{"compound": "tetragonal AlCo₂Ge", "space_group": "P4/mmm", "method": "optB88-vdW", "average volume per atom [Å^3/atom]": 11.9}
{"compound": "NiGaP", "space_group": "F-43m", "method": "SOGGA11", "average volume per atom [Å^3/atom]": 15.0}
{"compound": "Hg5S2Se3", "space_group": "Imm2", "method": "PBEsol", "average volume per atom [Å^3/atom]": 27.4}
{"compound": "CuAu-I-type PdMn", "measured": "volume 14.84 Å³/atom (diffraction)", "method": "optB88-vdW", "remark": "not the ground state", "average volume per atom [Å^3/atom]": 15.0}
{"compound": "monoclinic GaAl₃In₂As₄P₂", "space_group": "Cm", "method": "PBEsol", "average volume per atom [Å^3/atom]": 23.6}
{"compound": "tetragonal PbZn₂YMg", "space_group": "I4̄m2", "method": "MACE-MPA-0 (machine-learned potential)", "average volume per atom [Å^3/atom]": 22.2}
{"compound": "Ca2PdAgP2", "space_group": "P-6m2", "method": "MS1", "average volume per atom [Å^3/atom]": 20.7}
{"compound": "AsCu3", "space_group": "Pm-3m", "system": "at 3 GPa", "measured": "AsCu3 (P-3c1) at ambient pressure: volume 13.48 Å³/atom (diffraction)", "method": "r²SCAN", "average volume per atom [Å^3/atom]": 12.5}
{"compound": "monoclinic Ag₂NiY₃", "space_group": "C2/m", "method": "PBEsol", "average volume per atom [Å^3/atom]": 21.5}
{"compound": "Cs4Zn2SnSi", "space_group": "Amm2", "method": "OFR2", "average volume per atom [Å^3/atom]": 39.0}
{"compound": "cubic RhYLiSb", "space_group": "F4̄3m", "method": "MS2", "average volume per atom [Å^3/atom]": 17.9}
{"compound": "orthorhombic Ge₇C", "space_group": "Amm2", "system": "+0.8% (001) biaxial strain", "method": "PET-MAD-S 1.6 (machine-learned potential)", "average volume per atom [Å^3/atom]": 20.0}
{"compound": "tetragonal Ga₂GeS", "space_group": "I4̄2d", "system": "under 4 GPa", "method": "PBEsol", "average volume per atom [Å^3/atom]": 20.7}
{"compound": "hexagonal Hf₃WS₈", "space_group": "P6̄m2", "method": "HSE06+D3(BJ)", "average volume per atom [Å^3/atom]": 19.9}
{"compound": "tetragonal TaAsO₅", "space_group": "P4/nmm", "system": "under uniaxial strain of -2.4% in the [110] direction", "method": "HSE06", "average volume per atom [Å^3/atom]": 12.7}
{"compound": "rhombohedral MgGe₂", "space_group": "R3̄m", "method": "MACE-MPA-0 (machine-learned potential)", "average volume per atom [Å^3/atom]": 21.1}